Calculated properties

Task: estimate the r²SCAN result for Y₂Ge [Pnma].
Answer: largest site-resolved magnetic moment 0.41 μB, volume magnetization μ0M 0.28 T, absolute value of the spin polarization at EF 8 % and magnetic energy difference ΔE = E_other − EFM (lowest-energy other order) 20 meV per magnetic atom

When Ni3TeO6 (R3) is measured, the ordered moment is 2.03 μB (for Ni, neutron powder diffraction).
Q: What does r2SCAN+U give for Ni₃TeO₆ [R3]?
A: The largest site-resolved magnetic moment is 1.70 μB, the volume magnetization μ0M is 0.00 T and the magnetic energy difference ΔE = E_other − EFM (lowest-energy other order) is -11 meV per magnetic atom.

Task: estimate the r2SCAN+U result for Sr₂Pb₂CuFeO₆ [Pnc2].
Answer: largest site-resolved magnetic moment 3.86 μB, volume magnetization μ0M 0.00 T and magnetic energy difference ΔE = E_other − EFM (lowest-energy other order) -216 meV per magnetic atom

Q: What does r2SCAN+U give for K₂Cu₉CdV₆O₂₆ [Pm] (remark: the magnetic order is undecided)?
A: The largest site-resolved magnetic moment is 0.73 μB, the volume magnetization μ0M is 0.02 T and the magnetic energy difference ΔE = E_other − EFM (lowest-energy other order) is -8 meV per magnetic atom.

Q: What does r²SCAN give for GdMg₂Cu [Cmcm]?
A: The largest site-resolved magnetic moment is 7.20 μB, the volume magnetization μ0M is 0.00 T, the absolute value of the spin polarization at EF is 0.00 % and the magnetic energy difference ΔE = E_other − EFM (lowest-energy other order) is -5 meV per magnetic atom.

When LaMnSi (P4/nmm) is measured, the ordered moment is 3.27 μB (powder, for Mn, 1.4 K, neutron diffraction).
Q: What does r²SCAN give for LaMnSi [P4/nmm]?
A: The largest site-resolved magnetic moment is 3.64 μB and the magnetic energy difference ΔE = E_other − EFM (lowest-energy other order) is -146 meV per magnetic atom.

Task: estimate the r2SCAN+rVV10 result for ZrMnAl [Amm2] (remark: the magnetic order is undecided).
Answer: largest site-resolved magnetic moment 3.44 μB, volume magnetization μ0M 0.26 T, absolute value of the spin polarization at EF 0.00 % and magnetic energy difference ΔE = E_other − EFM (lowest-energy other order) -13 meV per magnetic atom

Q: What does r²SCAN give for CdCr₂Te₄ [Fd-3m]?
A: The largest site-resolved magnetic moment is 3.18 μB, the volume magnetization μ0M is 0.35 T and the magnetic energy difference ΔE = E_other − EFM (lowest-energy other order) is 18 meV per magnetic atom.